First-principles data

| Crystal | Space group | Case | measured | Theory | Remark | Result |
|---|---|---|---|---|---|---|
| BaO$_{6}$Rh$_{2}$Sr | P3m1 | - | - | r2SCAN | - | electronic density of states near the Fermi level (within about 0.2 eV) 0.569 states/eV per atom |
| O$_{4}$SnSr$_{2}$ | P4$_{2}$/ncm | - | O4SnSr2 (Cmce): optical gap 4.6 eV (roughly, at an unstated temperature, by optical absorption) | TPSS | - | computed min. direct gap 3.159 eV |
| Ga$_{5}$LuNi | P4/mmm | biaxial ε$_{∥}$ = +4.5%, (001) plane | - | HSE12s | - | computed electronic band gap 0.00 eV |
| GaInSSe | Pmn2$_{1}$ | +2% (001) biaxial strain, out-of-plane dimension fixed | - | PBEsol | doubtful: it relaxed to a cell whose proportions differ from the given one's by over 8% | effective mass of electrons 0.25 m₀ |
| CGaMoZr | P3m1 | - | - | MACE-MPA-0 (machine-learned potential) | - | lowest zone-centre optic mode frequency (negative when imaginary) 35.44 1/cm |
| Li$_{3}$S$_{3}$Sb | R$\bar{3}$ | biaxial ε$_{∥}$ = -2%, (0001) plane | - | LDA | - | computed electronic band gap 1.95 eV |
| ordered CdSe$_{0.125}$Te$_{0.875}$ | R3m | - | - | Stillinger-Weber (force field) | - | cell volume per atom 33.2 Å³/atom |
| Ga$_{3}$TiW$_{2}$ | Cmmm | - | - | HSE06 | without LO-TO splitting | ω$_{max}$(Γ) 301 1/cm |
| GeHfO$_{6}$Zr | I4mm | - | - | MACE-MPA-0 (machine-learned potential) | without LO-TO splitting | ω$_{max}$(Γ) 650 1/cm |
| Sr$_{2}$CN$_{2}$H$_{2}$ | P$\bar{3}$m1 | - | - | optB86b-vdW | - | effective mass of electrons 0.84 m₀ |
| NV$_{4}$ | Pm$\bar{3}$m | biaxial ε$_{∥}$ = +1%, (110) plane | - | MVS | - | electronic density of states near the Fermi level (within about 0.2 eV) 1.080 states/eV per atom |
| Pt3AgZn2 | P4/mmm | - | - | r2SCAN | - | electronic density of states near the Fermi level (within about 0.2 eV) 0.274 states/eV per atom |
| Pd$_{7}$W | I4/mmm | - | - | PET-MAD-S 1.6 (machine-learned potential) | - | bulk modulus 192 GPa |
| PtCoNi2Si8 | R-3m | at 6 GPa | - | MACE-MPA-0 (machine-learned potential) | - | cell volume per atom 13.6 Å³/atom |
| SSnTe | Pmna | - | - | HSE06 | doubtful: it includes the strain energy of another functional's geometry | formation energy -0.21 eV per atom |
| CdS$_{3}$Zn$_{2}$ | P3m1 | - | - | HSE06 | - | formation energy -0.85 eV per atom |
| TaWMoN3 | R3 | +1.5% uniaxial strain along [0001], other dimensions held | - | r2SCAN | - | average nearest-neighbor distance 2.198 Å; shortest center-to-vertex distance in the N coordination polyhedron 2.191 Å; first-shell N bond distance (max.) 2.237 Å |
| Pt$_{2}$S$_{3}$Se$_{3}$Sn | P3m1 | biaxial ε$_{∥}$ = -1.6%, (0001) plane | - | HSE06+D3 | - | effective mass of electrons 0.48 m₀ |
| Ga$_{2}$IrTi$_{5}$ | I4/mmm | - | - | PBEsol | without LO-TO splitting | ω$_{max}$(Γ) 288 1/cm |
| ScTiP2 | R-3m | - | - | LDA | - | electronic density of states near the Fermi level (within about 0.2 eV) 0.495 states/eV per atom; mean magnitude of the group velocity on the Fermi surface 4.443 10⁵ m/s |
| CaCu$_{2}$O$_{3}$ | Pmmn | uniaxially strained by -3% along [100] | - | HISS | - | electronic density of states near the Fermi level (within about 0.4 eV) 0.194 states/eV per atom; strain-induced change in total energy 6.140 meV/atom; σ$_{uniaxial}$ (tensile > 0) -4.815 GPa |
| Cs3NbO4 | Imm2 | -1.5% biaxial strain in the (001) plane | - | PBEsol | - | strain-induced change in total energy 1.974 meV/atom; average of the two in-plane principal stresses (tension taken as positive) -0.724 GPa |
| Al$_{3}$Ni$_{2}$Ru$_{4}$Ti$_{3}$ | P$\bar{3}$m1 | P$\bar{3}$m1 ordered phase, 67% dissimilar pairs | - | PBEsol+SOC | - | electronic density of states near the Fermi level (within about 0.4 eV) 0.492 states/eV per atom |
| Ag$_{12}$W | Im$\bar{3}$ | - | - | r2SCAN | - | formation energy 0.35 eV per atom |